Calculated properties

1T-zirconium(IV) selenide by r2SCAN+rVV10 -> theoretical direct band gap 1.34 eV; vs experimental value: smallest direct gap 1.61 eV